monoclinic Ti4Mo4C5 [Cm], -1% biaxial strain parallel to (010) | DFT (PBE) | near-Fermi-level density of states (DOS, window half-width ≈ 0.4 eV): 0.521 states/eV per atom | E_strain: 3.435 meV atom⁻¹ | average in-plane stress (σ_xx + σ_yy)/2 (tensile > 0): -4.562 GPa
tetragonal ordered Zr0.5Hf0.5O2 [P-4m2], +2% biaxial strain parallel to (001) | rev-vdW-DF2 | lowest optical-branch frequency at the BZ center (negative for an imaginary mode): -30.73 1/cm
monoclinic Ga5BAs6 [Cm] | GLLB-SC | theoretical VBM–CBM gap: 0.64 eV
TiSnTaTe6, nanosheet | DFT (PBEsol) | near-Fermi-level density of states (DOS, window half-width ≈ 0.2 eV): 0.367 states/eV per atom
cubic tin monosulfide [Fm-3m], in the SnSe lattice | DFT (PBE) | bulk elastic modulus: 33 GPa; vs lab value: SnS (Pnma): bulk modulus 36.6 GPa (synchrotron powder XRD under pressure)
tetragonal ordered Sc0.5In0.5N [P-4m2] | SCAN | lowest optical-branch frequency at the BZ center (negative for an imaginary mode): 217.3 1/cm
AlBNP [P-6m2] | rVV10 | m_h* (harmonic average over directions): 0.234 m0
orthorhombic Ti2NBr [Pmm2] | MACE-MPA-0 (machine-learned potential) | cell volume per atom: 14.4 Å3/atom
orthorhombic ordered Zr0.125Ti0.875Si [Pmmm] | DFT (PBE) | near-Fermi-level density of states (DOS, window half-width ≈ 0.4 eV): 0.590 states/eV per atom
rhombohedral AgCuAl2 [R3m] | PET-OMat-S (machine-learned potential) | cell volume per atom: 15.5 Å3/atom
hexagonal AuAg [P-6m2] | r2SCAN meta-GGA | near-Fermi-level density of states (DOS, window half-width ≈ 0.2 eV): 0.278 states/eV per atom
rhombohedral LaYAl2O6 [R32] | LAK | ΔE_f: -3.63 eV per atom
orthorhombic CSi7 [Amm2], +0.5% axial strain in the [010] direction | DFT (PBEsol) | cell volume per atom: 17.4 Å3/atom
monoclinic ScIn2AlN4 [C2/m] | DFT-LDA | theoretical VBM–CBM gap: 1.49 eV
Ge7SiC8 [P3m1], -0.8% biaxial strain in the (0001) plane | rev-vdW-DF2 | strain perpendicular to the (0001) plane: 0.108 %
orthorhombic ZrNbSiGe [Pmm2] | DFT-LDA | cell volume per atom: 16.8 Å3/atom